First-principles data

SCAN run on TlCl [Pm-3m] finished: formation energy per atom = -1.12 eV atom⁻¹; vs observed: formation enthalpy = -205.2 kJ/mol, or -1.063 eV/atom (298 K)
rVV10 run on trigonal In2NP [P-3m1, No. 164] finished: formation energy per atom = 0.43 eV atom⁻¹
DFT-PBE run on HfWO5 [Pc] finished: formation energy per atom = -2.66 eV atom⁻¹
PET-OMAD-S (machine-learned potential) run on monoclinic ordered Y3In0.5Ga0.5N4 [C2/m, No. 12] finished: formation energy per atom = -1.38 eV atom⁻¹
DFT-PBEsol run on alpha-SbO2 finished: formation energy per atom = -1.38 eV atom⁻¹; vs observed: formation enthalpy = -907.5 kJ/mol for Sb2O4, or -1.568 eV/atom (cervantite, 298.15 K)
DFT (LDA) run on hexagonal ordered GaTe0.5Se0.5 [P-6m2, No. 187], P-6m2 site ordering, fraction of unlike pairs = 5% (remark: doubtful: it includes the strain energy of another functional's geometry) finished: formation energy per atom = -0.38 eV atom⁻¹
DFT-PBE run on hexagonal Lu2Ni12P7 [P-6, No. 174] finished: formation energy per atom = -0.77 eV atom⁻¹
MACE-MPA-0 (machine-learned potential) run on Nb6WC2N5 [P3m1] finished: formation energy per atom = -0.69 eV atom⁻¹
DFT (LDA) run on tetragonal ordered Sn0.5Ge0.5Se [P4/mmm, No. 123] finished: formation energy per atom = -0.32 eV atom⁻¹
optB88-vdW run on trigonal ordered ZrS1.5Te0.5 [P3m1, No. 156] (remark: doubtful: it includes the strain energy of another functional's geometry) finished: formation energy per atom = -1.43 eV atom⁻¹
DFT-PBEsol run on SnS2 [I4/m] finished: formation energy per atom = -0.34 eV atom⁻¹; vs observed: SnS2 (P-3m1): formation enthalpy = -153 kJ/mol
DFT-PBEsol run on KCdSb [P63mc] finished: formation energy per atom = -0.28 eV atom⁻¹
PET-MAD-S 1.6+D3(BJ) (machine-learned potential) run on trigonal PbHgS2 [P3m1, No. 156] finished: formation energy per atom = -0.36 eV atom⁻¹
DFT-PBE run on tetragonal Ba2PbHfO6 [P4/mmm, No. 123] finished: formation energy per atom = -2.49 eV atom⁻¹
DFT (r2SCAN) run on hexagonal Sn3As4 [P6_3/m, No. 176] finished: formation energy per atom = 0.15 eV atom⁻¹
SevenNet-l3i5 (machine-learned potential) run on PtCu [P63/mmc] finished: formation energy per atom = -0.15 eV atom⁻¹
r2SCAN+rVV10 run on tetragonal CuO [P4_2/mmc, No. 131] (remark: doubtful: it includes the strain energy of another functional's geometry) finished: formation energy per atom = -0.77 eV atom⁻¹; vs observed: CuO (monoclinic, C2/c): formation enthalpy = -155.2 kJ/mol (298 K)
DFT-PBE run on rhombohedral ordered GeTe0.25Se0.75 [R3m, No. 160] finished: formation energy per atom = -0.19 eV atom⁻¹
SevenNet-l3i5 (machine-learned potential) run on ScB2N3 [Cmc21] finished: formation energy per atom = -1.06 eV atom⁻¹
DFT-PBE run on cubic Li2AgAu [Fm-3m, No. 225] finished: formation energy per atom = -0.41 eV atom⁻¹
DFT-PBEsol run on tetragonal CoPd2Si6 [I4/mmm, No. 139] finished: formation energy per atom = -0.40 eV atom⁻¹
SevenNet-l3i5 (machine-learned potential) run on hexagonal RbAg4In6 [P-6m2, No. 187] finished: formation energy per atom = -0.09 eV atom⁻¹
BLYP run on B2 TiCu [Pm-3m, No. 221], initialized in the P4/mmm phase (remark: doubtful: it includes the strain energy of another functional's geometry) finished: formation energy per atom = -0.03 eV atom⁻¹; vs observed: TiCu (P4/nmm): formation enthalpy = -22.25 kJ/mol (calorimetry)
SevenNet-l3i5 (machine-learned potential) run on trigonal BaMg2Bi2 [P-3m1, No. 164] finished: formation energy per atom = -0.61 eV atom⁻¹